Simulation summary

Q: What does r2SCAN+rVV10 give for ScYAlN3 [P3m1]?
A: The calculated smallest direct gap is 1.907 eV.

Task: estimate the HSE06@PBE result for GaAl2N3 [I-4m2].
Answer: calculated smallest direct gap 4.563 eV
Experimentally, GaAl2N3 (alloy, P63mc) has a band gap of 4.87 eV (film, optical transmittance and reflectance).

Task: estimate the PBE0 result for zinc-blende boron phosphide [F-43m] (under uniaxial strain of -2.4% in the [111] direction).
Answer: calculated smallest direct gap 4.802 eV
In the lab, BP (F-43m) shows a smallest direct gap of 4.25 eV (film, photo- and electroreflectance).

Q: What does DFT (PBE) give for zinc-blende CdS [F-43m] (at 2 GPa)?
A: The calculated smallest direct gap is 1.113 eV.
When CdS (β, zincblende, F-43m) at ambient pressure is measured, the band gap is 2.5 eV.

Q: What does GW (G₀W₀@PBE) give for zinc-blende ZnSe?
A: The calculated smallest direct gap is 2.140 eV.
In the lab, it shows a band gap of 2.58 eV (298 K, direct).

Q: What does GW (G₀W₀@PBEsol) give for GaB2N2P [I-4m2] (biaxially strained by +3.6% in the (001) plane)?
A: The calculated smallest direct gap is 1.941 eV.

Task: estimate the GW (G₀W₀@PBE) result for rock-salt silver bromide (at a pressure of 2 GPa).
Answer: calculated smallest direct gap 4.022 eV
In experiments on AgBr (phase not stated) at ambient pressure, the smallest direct gap is 4.44 eV (4.2 K, exciton peak plus binding energy, optical absorption).

Task: estimate the GLLB-SC result for Ga2AlN3 [I-4m2].
Answer: calculated smallest direct gap 3.964 eV
As measured, Ga2AlN3 (alloy, P63mc) has a band gap of 4.09 eV (film, photoluminescence peak).

Q: What does PBE0 give for LaYO3 (lanthanum yttrium oxide) [P3m1] (at a pressure of 6 GPa)?
A: The calculated smallest direct gap is 6.730 eV.

Q: What does HSE06@PBE give for smithsonite (zinc carbonate) [R-3c]?
A: The calculated smallest direct gap is 6.863 eV.

Q: What does SCAN give for AuInO2 [P6_3/mmc] (remark: doubtful: the gap is so narrow that the bands may be crossed or inverted)?
A: The calculated smallest direct gap is 1.380 eV.

Q: What does DFT (LDA) give for Li2CaSiO4 (lithium calcium silicate) [I-42m]?
A: The calculated smallest direct gap is 5.833 eV.

Q: What does HSE06@PBE give for B2PSb [R3m] (biaxially strained by +3% in the (0001) plane)?
A: The calculated smallest direct gap is 1.791 eV.

Task: estimate the DFT (PBEsol) result for zinc-blende aluminum phosphide [F-43m] (biaxially strained by +1% in the (001) plane).
Answer: calculated smallest direct gap 3.009 eV
Experiment gives unstrained AlP (F-43m) a smallest direct gap of 3.62 eV (experimental value from Madelung's handbook).

Task: estimate the GW (G₀W₀@PBEsol) result for ScAgSe2 [P-3m1] (+1.5% biaxial strain in the (0001) plane).
Answer: calculated smallest direct gap 2.035 eV

Q: What does HSE06@PBE give for RbO3I [R3m]?
A: The calculated smallest direct gap is 3.440 eV.
When it is measured, the band gap is 4.0 eV (powder).

Task: estimate the DFT (PBE) result for InBN2 [P-4m2] (-1% biaxial strain in the (001) plane).
Answer: calculated smallest direct gap 0.786 eV

Q: What does hybrid DFT (HSE06) give for CsK2Sb (cesium potassium antimonide) [Fm-3m] (at a pressure of 4.5 GPa)?
A: The calculated smallest direct gap is 1.942 eV.
Experimentally, CsK2Sb (cubic, Fm-3m) has a band gap of 1.0 eV (p-type photocathode).

Q: What does SCAN give for TlSe-type thallium indium diselenide?
A: The calculated smallest direct gap is 0.776 eV.
In the lab, TlInSe2 (I4/mcm) shows a smallest direct gap of 1.36 eV (TlSe type, single crystal, forbidden direct transition fit, optical absorption).

Task: estimate the HSEsol result for NaNCO [R3m] (ε_biax = +2.4% in the (0001) plane, all other strains zero).
Answer: calculated smallest direct gap 6.015 eV

Q: What does DFT (PBEsol) give for LiScS2 [R-3m]?
A: The calculated smallest direct gap is 2.376 eV.

Q: What does DFT (PBEsol) give for cubic lithium sulfide (at a pressure of 6 GPa)?
A: The calculated smallest direct gap is 4.830 eV.

Q: What does hybrid DFT (HSE06) give for rock-salt lithium fluoride (at a pressure of 3 GPa)?
A: The calculated smallest direct gap is 11.97 eV.
In experiments on LiF (Fm-3m) at ambient pressure, the band gap is 14.2 eV (single crystal, direct).

Q: What does HSE03 give for B1 lithium chloride (at a pressure of 4 GPa)?
A: The calculated smallest direct gap is 8.300 eV.
Experimentally, LiCl (Fm-3m) at ambient pressure has a band gap of 9.5 eV (approximate, exciton absorption not clearly separated, optical absorption).

Task: estimate the HSE06@PBE result for delafossite silver indium oxide (at a pressure of 10 GPa).
Answer: calculated smallest direct gap 2.772 eV
As measured, AgInO2 (3-layer polytype, R-3m) at ambient pressure has a smallest direct gap of 3.0 eV (powder, diffuse reflectance).

Task: estimate the SCAN result for NaSbN2 [R-3m].
Answer: calculated smallest direct gap 2.502 eV

Q: What does HSE06@PBE give for GaAlO3 [R3m] (ε_biax = +1% in the (0001) plane, all other strains zero)?
A: The calculated smallest direct gap is 3.501 eV.
As measured, GaAlO3 (alloy, R-3c) has a band gap of 6.45 eV (film, XPS energy-loss onset).

Task: estimate the rev-vdW-DF2 result for BaAlSiH [P3m1].
Answer: calculated smallest direct gap 1.184 eV

Q: What does DFT (PBE) give for cassiterite (tin dioxide) (initially in the rutile phase)?
A: The calculated smallest direct gap is 0.784 eV.
When SnO2 (P42/mnm) is measured, the band gap is 3.5 eV (n-type electrode).

Q: What does PW91+SOC give for GaAlN2 [P3m1] (biaxially strained by +1% in the (0001) plane)?
A: The calculated smallest direct gap is 2.896 eV.

Q: What does GW (G₀W₀@LDA) give for B1 calcium sulfide (at a pressure of 4 GPa)?
A: The calculated smallest direct gap is 4.855 eV.
In experiments on CaS (NaCl type, Fm-3m) at ambient pressure, the smallest direct gap is 5.34 eV (single crystal, 2 K, direct gap at X point).

Q: What does LDA (VWN) give for In2GaN3 [I4/mmm]?
A: The calculated smallest direct gap is 0.942 eV.